Computed values

DFT (PBEsol) predicts that CoB [Pnma, No. 62] (-1% uniaxial strain along [100]) has an energy relative to the unstrained cell of 0.703 meV/atom and a uniaxial stress, positive in tension of -3.177 GPa.
SevenNet-l3i5 (machine-learned potential) predicts that Mg4CGe [P4/mmm] has a formation energy of 0.09 eV/atom.
DFT (PBEsol) gives HfTi2VO8 [Pmmm, No. 47] a longest distance from O to its first shell of neighbours of 2.073 Å.
DFT (PBE) gives TaWCrC [P-3m1, No. 164] a volume of 13.1 Å³/atom.
DFT (PBE) predicts that Co2PtPd [Cmmm, No. 65] (+2% uniaxial strain along [001], other dimensions held) has a mean distance to the nearest neighbour of 2.671 Å, a shortest distance from Pt to its first shell of neighbours of 2.671 Å and a longest distance from Pt to its first shell of neighbours of 2.734 Å.
MACE-MPA-0 (machine-learned potential) gives Sn4SiC3 [P3m1, No. 156] a formation energy of 1.03 eV/atom.
DFT (PBEsol) predicts that Rb4TiPtBr12 [P-3m1, No. 164] (remark: doubtful) has a hole mass (harmonic mean over directions) of 1.252 m_e.
DFT (r2SCAN) gives InGaAl2N4 [P-4m2, No. 115] a volume of 11.8 Å³/atom.
DFT (r2SCAN) gives Cd4SSe2Te [P3m1, No. 156] a mean electron effective mass of 0.10 m_e.
DFT (r2SCAN) gives RbKV2F8 [Pmmn, No. 59] a largest spin moment on one atom of 1.850 μB.
DFT (PBEsol) predicts that Ge-I has a volume of 22.8 Å³/atom. When it is measured, the volume is 22.63 Å³/atom (diffraction).
DFT (LDA) gives PtNiSi [F-43m, No. 216] (remark: without LO-TO splitting) a highest zone-center phonon frequency of 285 cm-1.
MACE-MPA-0 (machine-learned potential) predicts that CuCo3 [P4/mmm] has an elastic constant C44 of 124.7 GPa, a Poisson's ratio (Hill average) of 0.292, a longitudinal speed of sound in a polycrystal of 5.731 km/s, a transverse speed of sound in a polycrystal of 3.106 km/s and an elastic Debye temperature of 461.2 K.
DFT (r2SCAN) predicts that Mg4SSe2Te [P3m1, No. 156] has a hole mass (harmonic mean over directions) of 0.532 m_e.
DFT (PBEsol) gives YRe2SiC [Cmcm, No. 63] (+3% shear strain between [001] and [010]) a mean distance to the nearest neighbour of 2.190 Å, a shortest distance from Re to its first shell of neighbours of 1.911 Å and a longest distance from Re to its first shell of neighbours of 1.972 Å.
DFT (PBEsol) predicts that SrBiSbO6 [P312, No. 149] (at 5 GPa) has a static dielectric constant of 10.0.